First-principles data

CoV2O6 (P-1) | r2SCAN+U | magnetic moment 0.0 μB per atom; vs measured: CoV2O6 (C2/m): saturation moment per atom 0.5 μB (powder, in a saturating field, 2 K, SQUID-VSM)
C14 ZrCr2 (P63/mmc) | DFT (PBE) | formation energy 0.0 eV per atom
trigonal SrMnIrO6 (strontium manganese iridium oxide) (P312), element: Li | derived from the filling of voids (a learned potential's choice of filling) | capacity on filling it with Li 61 mAh/g
trigonal LaFeTeO6 (P312) | r2SCAN+U | magnetic moment 0.0 μB per atom
ThScSi (P4/nmm) | DFT (r2SCAN) | volume 24 Å³ per atom
tetragonal GdThN2 (gadolinium thorium nitride) (I4_1/amd) | DFT (r2SCAN) | largest atomic moment 6.96 μB | magnetisation 0.00 T | size of the spin polarisation at Fermi level 0.0 % | lead of parallel spins over the best other order -7 meV per magnetic atom
monoclinic KNiCrF6 (potassium nickel chromium fluoride) (P2/m) | r2SCAN+U+rVV10 | density 3.67 g/cm³ | energy above competing phases 33 meV/atom
orthorhombic Ac2HfSeS4 (Pmc2_1) | r2SCAN+rVV10 | magnetic moment 0.0 μB per atom
rhombohedral TlSbF6 (R-3m) | DFT (r2SCAN) | density 5.46 g/cm³ | energy above competing phases 6 meV/atom | cohesive energy 3.71 eV/atom
hexagonal V4SeS7 (P6_3mc) | hybrid DFT (HSE06) | theoretical least direct gap 0.98 eV
tetragonal Na2MgC4 (sodium magnesium carbide) (P4_2/nnm) | DFT (r2SCAN) | electronic permittivity by r2SCAN 2.56
cubic Cs2FeVBr6 (cesium iron vanadium bromide) (Fm-3m) | r2SCAN+U | density 4.60 g/cm³ | energy above competing phases 68 meV/atom
monoclinic Rb2YBiS4 (rubidium yttrium bismuth sulfide) (P2/c) | r2SCAN+rVV10 | density 4.48 g/cm³ | energy above competing phases -1 meV/atom | cohesive energy 4.17 eV/atom
tetragonal LiGeBO4 (I-4) | r2SCAN+U | theoretical least direct gap 5.85 eV
monoclinic KFe4S5 (potassium iron sulfide) (C2/m) | DFT (r2SCAN) | volume 24 Å³ per atom
monoclinic Fe2Hf3Ta2O13 (iron hafnium tantalum oxide) (Cm) | DFT (PBE) | formation energy -2.7 eV per atom
trigonal Na2GeP2S6 (P312) | r2SCAN+rVV10 | density 2.52 g/cm³ | energy above competing phases 25 meV/atom | cohesive energy 3.57 eV/atom
orthorhombic TiSiAs (Pnma) | r2SCAN+rVV10 | formation energy -0.7 eV per atom
YAu6In (Pmm2) | DFT (PBE) | magnetic moment 0.0 μB per atom
orthorhombic ZrTi5Be2N2 (zirconium titanium beryllium nitride) (Amm2) | DFT (r2SCAN) | magnetic moment 0.0 μB per atom
monoclinic Cs2BaSrI6 (cesium barium strontium iodide) (P2_1/c) | hybrid DFT (HSE06) | theoretical least direct gap 4.85 eV
Sr2MnO4 (I4/mmm) | DFT (PBE) | density 5.36 g/cm³ | energy above competing phases -12 meV/atom | cohesive energy 5.26 eV/atom
CaSi6 (Cmcm) | DFT (r2SCAN) | volume 19 Å³ per atom
tetragonal NaEuAu5Si3 (sodium europium gold silicide) (P4mm) | DFT (r2SCAN) | density 10.42 g/cm³ | energy above competing phases 54 meV/atom | cohesive energy 3.82 eV/atom | states at Fermi level 0.39 per eV per atom
tetragonal LiZr2Tl intermetallic (P4/mmm) | DFT (r2SCAN) | formation energy -0.1 eV per atom
trigonal MnSiF6 (P-31c) | r2SCAN+U | theoretical least direct gap 5.80 eV
tetragonal Cs4KAuSn4 intermetallic (I-4) | DFT (r2SCAN) | magnetic moment 0.0 μB per atom
Li2YSi (Cmcm) | DFT (PBE) | volume 18 Å³ per atom
Cd3SbTeSe3I (P63mc) | hybrid DFT (HSE06) | theoretical least direct gap 2.66 eV
trigonal Sb4As2Te3 (P-3m1) | r2SCAN+rVV10 | volume 29 Å³ per atom
cubic Y13Ni6 intermetallic (Im-3) | DFT (r2SCAN) | formation energy -0.2 eV per atom
tetragonal Ni6AlSi (nickel aluminum silicide) (P4/mmm) | DFT (r2SCAN) | largest atomic moment 0.26 μB | magnetisation 0.17 T | size of the spin polarisation at Fermi level 72 % | lead of parallel spins over the best other order 12 meV per magnetic atom